At the DFT (r2SCAN) level, cubic MgPdCuAu [F-43m, cubic] shows a bare plasma frequency ωpl of 7.88 eV, a root-mean-square Fermi velocity of 10.5 ×10⁵ m/s and a ρ0λ product of 8.39 ×10⁻¹⁶ Ω m².
At the r2SCAN+SOC level, TiNiB3 [Cmcm] shows a μ_orb of Ni (spins ∥ b) of 0.006 μ_B and an orbital magnetic moment of nickel with spins along the a axis of 0.002 μ_B.
At the DFT (r2SCAN) level, NdAlGe2O7 [P21/c] shows a principal component of the electric field gradient at the aluminum site of -1.63 ×10²¹ V/m², an Al-site field-gradient asymmetry parameter of 0.54, a modulus of the aluminum nuclear quadrupole coupling e²Qq/h of 5.77 MHz and a highest-frequency Al NQR line of 1.65 MHz.
According to DFT (r2SCAN), ScZrAl2 [Pmmm] has a bulk elastic modulus of 93 GPa.
According to DFT (r2SCAN), monoclinic SrIn₂F₈ [C2/m, monoclinic] has a dE_g/dP of 57.0 meV/GPa, a calculated band gap volume deformation potential of -5.97 eV, a calculated volume deformation potential of the minimum direct band gap of -5.94 eV and a bulk modulus (K) of 105 GPa.
At the DFT (r2SCAN) level, orthorhombic AuScSnS₃ [Cmcm, orthorhombic] shows an Au 5d electron count per atom (filled states) of 9.5, an occupied Au 5d band center relative to the valence band maximum of -4.27 eV, a Sc 3d electron count per atom (filled states) of 1.6, a Sn 5s electron count per atom (filled states) of 1.8, an occupied Sn 5s band center relative to the valence band maximum of -6.06 eV and a Sn 5p electron count per atom (filled states) of 1.8.
At the DFT (r2SCAN) level, monoclinic Mg₂NiZn₂ [C2/c, monoclinic] shows a shortest Ni–Zn bond length of 2.42 angstrom and a shortest Mg–Zn bond length of 2.72 angstrom.
At the r2SCAN+rVV10 level, In2TaF8 [P-1] shows an imaginary part of the interband dielectric function at 0.5 eV of 0.00, an imaginary part of the interband dielectric function at 0.75 eV of 0.00, an imaginary part of the interband dielectric function at 1 eV of 0.08, an imaginary part of the interband dielectric function at 1.25 eV of 0.87, an imaginary part of the interband dielectric function at 1.5 eV of 0.83 and an imaginary part of the interband dielectric function at 2 eV of 0.36.
According to DFT (r2SCAN), ScZr2Ni4Ge2Si2 [Immm] has a heat of formation of -0.86 eV/atom.
According to DFT (r2SCAN), monoclinic NaTm(CO₃)₂ [C2/c, monoclinic] has a me* along b of 0.97 m₀, an electron mass 19° off the [101] direction of 1.0 m₀ and an electron mass 14° off the [10−1] direction of 1.6 m₀.
At the DFT (r2SCAN) level, tetragonal YNiRuSi₂ [I-4m2, tetragonal] shows a bulk elastic modulus of 156 GPa.
At the DFT (r2SCAN) level, triclinic Ca₂Ag₅F₁₂ [P-1, triclinic] shows an energy above the convex hull of 67 meV/atom, a cohesive energy of the solid of 3.69 eV/atom and a D_calc of 5.21 g/cm³.
At the r2SCAN+rVV10 level, K2NiTe2 [Immm] shows a me* of 0.58 m₀.
According to DFT (r2SCAN), cubic AuTi₂S₄ [Fd-3m, cubic] has a magnetic moment of 0.13 Bohr magnetons per atom.
According to r2SCAN+SOC, triclinic C₁₀H₅F₄MnO₂ [P-1, triclinic] has a spin splitting ΔEVB of 0.00 meV, a valence-band spin-splitting coefficient α of 0.00 eV Å, a conduction-band spin splitting of 0.00 meV and a conduction band spin splitting parameter αc of 0.00 eV Å.
According to DFT (r2SCAN), rhombohedral ScZr₃Mo₈ [R3m, rhombohedral] has a ρλ figure of merit along the worst transport axis of 14.9 ×10⁻¹⁶ Ω m².
According to DFT (r2SCAN), orthorhombic HfZrGa [Fmmm, orthorhombic] has a reflectivity at 450 nm of 49 %, a reflectivity at 550 nm of 44 %, a reflectivity at 633 nm of 48 % and a reflectivity at 650 nm of 49 %.
According to DFT (r2SCAN), monoclinic Cs₂RbKV₂O₇ [C2/m, monoclinic] has a me* of 4.20 m₀.
According to r2SCAN+rVV10, monoclinic SrTeO₃·H₂O [P2₁/c, monoclinic] has a C46 of -5.1 GPa.
At the r2SCAN+U level, triclinic Fe₅V(PO₄)₆ [P1, triclinic] shows an energy separation to the next valence band of the same spin of 1.09 eV and an energy offset to the valence-band maximum of the other spin channel of 0.41 eV.
At the hybrid DFT (HSE06) level, monoclinic lithium metahafnate [C2/c, monoclinic] shows a calculated smallest direct band-gap energy Eg,dir of 6.10 eV, a calculated SOC-corrected band gap of 5.99 eV and a calculated lowest direct energy gap with spin–orbit effects of 6.10 eV.
At the DFT (r2SCAN) level, orthorhombic Pd₂NiGa [Fmmm, orthorhombic] shows a bare plasma frequency ωpl of 2.94 eV, a root-mean-square Fermi velocity of 2.93 ×10⁵ m/s, a ρ0λ product of 18.0 ×10⁻¹⁶ Ω m², a ħω_p,min of 2.85 eV, a highest plasma frequency ωp in any direction of 3.00 eV and a ρ0λ along the best axis of 17.7 ×10⁻¹⁶ Ω m².
At the DFT (r2SCAN) level, 237Np Mössbauer spectroscopy of orthorhombic KCuNpS₃ [Cmcm, orthorhombic] shows an isomer shift at Np nuclei (NpAl₂ standard) of 1 mm/s.
At the r2SCAN+U level, monoclinic Pb₈MnFe₂F₂₄ [P2₁/c, monoclinic] shows a mean atomic volume of 14.7 Å^3/atom. As measured, it has a volume of 14.78 Å³/atom (diffraction).